Calculated properties

ZrTaPt$_8$ (space group Cmmm) by MACE-MPA-0 (machine-learned potential) -> cell volume per atom 16.3 Å3/atom
Mg$_2$Pb$_3$S$_3$Se$_2$ (space group Imm2), +2% biaxial strain parallel to (001) by PBEsol -> cell volume per atom 24.3 Å3/atom
TaAg (space group Pm$\bar{3}$m) by PET-OMat-S (machine-learned potential) -> cell volume per atom 17.9 Å3/atom
Ti$_2$Ni (space group I4/mcm) by HSE12 -> cell volume per atom 14.6 Å3/atom; vs observed: Ti2Ni (Fd-3m): volume 14.94 Å³/atom (diffraction)
Y$_3$Co$_7$Pd$_2$ (space group R$\bar{3}$m) by HSE06 (remark: doubtful) -> cell volume per atom 16.7 Å3/atom
Co$_2$Pt$_5$Ge$_3$Si$_5$ (space group R3m) by PBEsol -> cell volume per atom 15.8 Å3/atom
Au5Al (space group P4/mmm) by MS-B86bl -> cell volume per atom 16.8 Å3/atom
Ag₂HgSnSSe₃ (space group #8) by PET-OMAD-S (machine-learned potential) -> cell volume per atom 26.4 Å3/atom
C$_{10}$H$_{12}$Sb$_2$O$_4$ (space group P$\bar{1}$) by r2SCAN+D3(BJ) -> cell volume per atom 11.6 Å3/atom
TiNbMo$_2$O$_6$ (space group R3) by PBEsol (remark: doubtful) -> cell volume per atom 10.6 Å3/atom
PdTa$_2$O$_6$ (space group P$\bar{4}$2$_1$m) by r2SCAN -> cell volume per atom 12.1 Å3/atom
Mg$_3$WN$_4$ (space group C2/m) by r2SCAN -> cell volume per atom 12.1 Å3/atom
xenon (space group Im$\bar{3}$m) by rVV10 -> cell volume per atom 55.5 Å3/atom
Cs$_2$InBiBr$_6$ (space group Fm$\bar{3}$m) by r2SCAN -> cell volume per atom 41.1 Å3/atom
Cs$_2$ScAgH$_6$ (space group Fm$\bar{3}$m) by PBEsol -> cell volume per atom 15.4 Å3/atom
inverse perovskite Ca$_3$SnO, pressure: 1 GPa by MACE-MPA-0 (machine-learned potential) -> cell volume per atom 22.7 Å3/atom; vs observed: Ca3SnO (Pm-3m) at ambient pressure: volume 22.59 Å³/atom (diffraction)